Computed values

Task: estimate the r2SCAN result for a film with its surfaces parallel to the (101) planes of Hf₃Ru₂Pd (about 12 Å thick ({310} on the underlying cubic axes), with Co for the outermost Ru).
Answer: magnetization M 0.14 μB/atom

Q: What does HSE06 give for a platinum dopant on a nickel site in CaNi₄Sn₂ (I4/mcm) (1 in 16)?
A: The energy of substitution is -0.80 eV.

Q: What does r2SCAN give for Rb substituting for Sr in Sr2ZrTiO6 (C2/m) (1 in 6)?
A: The energy of substitution is 5.13 eV.

Q: What does HSE06 give for the (112̄0) surface plane of NaTl₂CrCl₆ (P3̄m1) (13.8 Å film)?
A: The magnetization M is 0.30 μB/atom.

Q: What does optPBE-vdW give for Mn₄GaGe (Cmcm) (remark: doubtful: it includes the strain energy of another functional's geometry)?
A: The ΔE_mix vs. I4/mmm Mn₂Ge and I4/mmm Mn₂Ga is 8.262 meV per atom.

Task: estimate the r2SCAN result for PdTaF₆ (C2/m) (remark: doubtful: it includes the strain energy of another functional's geometry).
Answer: formation energy from the elements -2.71 eV/atom

Task: estimate the HSE06 result for a neutral O vacancy (site 1 of 2) in CsRbLa2O4 (P-6m2) (32-atom cell).
Answer: computed maximum gap around the Fermi energy 3.447 eV, computed energy of the lowest unoccupied state relative to the highest occupied state 0.418 eV, M_tot per cell 0.000 μ_B and maximum site-projected spin moment 0.000 μ_B

Task: estimate the PBEsol result for P substituting for Se (next to 1 As and 1 Se) in As2Se5 (Fdd2) (1 in 20) (remark: doubtful).
Answer: M_tot per cell 1 μ_B and maximum site-projected spin moment 0.323 μ_B

Q: What does HSE06 give for a neutral carbon self-interstitial in TiSi₂C₃ (Cm) (48-atom cell, from the pure elements)?
A: The energy of formation is 1.83 eV.

Task: estimate the HSEsol result for Ti17Sn (Cmme) (far pair).
Answer: D(E) averaged from about 0.4 eV below to about 0.4 eV above EF 0.646 states/eV per atom

Task: estimate the MACE-MPA-0 (machine-learned potential) result for the (110) surface plane of SrCd₂ (Imma) (8.5 Å film).
Answer: specific surface energy 0.59 J/m^2

Q: What does HSE03 give for a two-dimensional (2D) nanosheet of NiNb₂S₄Se₂ (C2/m) (2 layers)?
A: The D(E) averaged from about 0.2 eV below to about 0.2 eV above EF is 0.150 states/eV per atom.

Q: What does rVV10 give for an indium dopant on a molybdenum site in TaWMo₂Se₈ (Imm2) (1 in 4)?
A: The energy of substitution is 3.90 eV.

Task: estimate the PBEsol result for the (100) surface plane of Pd₇InGe₂ (I4/mmm) (6.0 Å film) (remark: doubtful).
Answer: D(E) averaged from about 0.2 eV below to about 0.2 eV above EF 0.378 states/eV per atom

Experiment gives Ag2GeS3 (Cmc21) a band gap of 1.98 eV (optical absorption edge).
Q: What does HSE06 give for Ag2GeS3 (P21/c)?
A: The computed energy gap is 2.21 eV.

Q: What does EV93 give for Bi substituting for Sb (site 1 of 5) in Ga5Al2As2Sb5 (P1) (1 in 10)?
A: The computed maximum gap around the Fermi energy is 0.309 eV and the computed energy of the lowest unoccupied state relative to the highest occupied state is 0.309 eV.

Task: estimate the r2SCAN+D3(BJ) result for a nitrogen dopant on an oxygen site (1-fold site) in AgCrO₃F (C2/m) (8.33% N).
Answer: M_tot per cell 1 μ_B and maximum site-projected spin moment 0.358 μ_B

Q: What does PBEsol give for Au substituting for Ni in NiWO4 (P2/c) (1 in 4) (remark: not the ground state)?
A: The energy of substitution is 3.10 eV.

Task: estimate the MACE-MPA-0 (machine-learned potential) result for Mg8Rh2Au (C2/m).
Answer: volume per atom 18.5 Å³/atom

Task: estimate the HSE12s result for the (100) surface plane of SrZn₂Ge₂ (P4/nmm) (6.5 Å film).
Answer: work function φ 4.07 eV

Task: estimate the LDA result for a neutral tellurium monovacancy (site 4 of 9) in InSb₅Te₉ (P3m1) (45-atom cell).
Answer: computed energy of the lowest unoccupied state relative to the highest occupied state 0.063 eV

Q: What does SevenNet-l3i5 (machine-learned potential) give for Ca3PdIn3Sn2 (P-62m)?
A: The volume per atom is 26.0 Å³/atom.

Q: What does SevenNet-l3i5 (machine-learned potential) give for W₆Mo (I4/mmm)?
A: The formation energy from the elements is -0.01 eV/atom.

Task: estimate the r2SCAN result for the (101̄0) surface plane of ScZn₂ (P6₃/mmc) (9.0 Å film).
Answer: specific surface energy 1.36 J/m^2

Q: What does HSE06 give for CdAc₂O₄ (Fmmm)?
A: The volume per atom is 16.8 Å³/atom.

Q: What does r2SCAN give for a lithium dopant on a potassium site in NKN (Pm) (1 in 4)?
A: The energy of substitution is 0.34 eV.

Task: estimate the HISS result for the (110) surface of CsVSe3 (C2221) (6.5 Å film).
Answer: computed energy gap 0.19 eV

Q: What does HSE06 give for a gallium dopant on an indium site in Th₂Pd₂In (P4/mbm) (1 in 6)?
A: The D(E) averaged from about 0.4 eV below to about 0.4 eV above EF is 0.562 states/eV per atom.

Q: What does PBEsol give for a neutral La-on-In antisite (12-fold site) in LaAuIn5 (P4/mmm) (28-atom cell, from the pure elements) (remark: doubtful)?
A: The energy of formation is 0.10 eV.

Task: estimate the r2SCAN result for Nb₆Mo (C2/m).
Answer: shortest interatomic distance d_min 2.780 Å

Q: What does PBEsol give for a neutral selenium self-interstitial in LaAgSeTe (R3̄m) (32-atom cell, from the pure elements)?
A: The energy of formation is 0.48 eV.

Q: What does HSE06 give for a neutral selenium-on-tellurium antisite defect (site 1 of 2) in Fr₃TeSe (P3) (30-atom cell)?
A: The computed maximum gap around the Fermi energy is 1.823 eV and the computed energy of the lowest unoccupied state relative to the highest occupied state is 1.823 eV.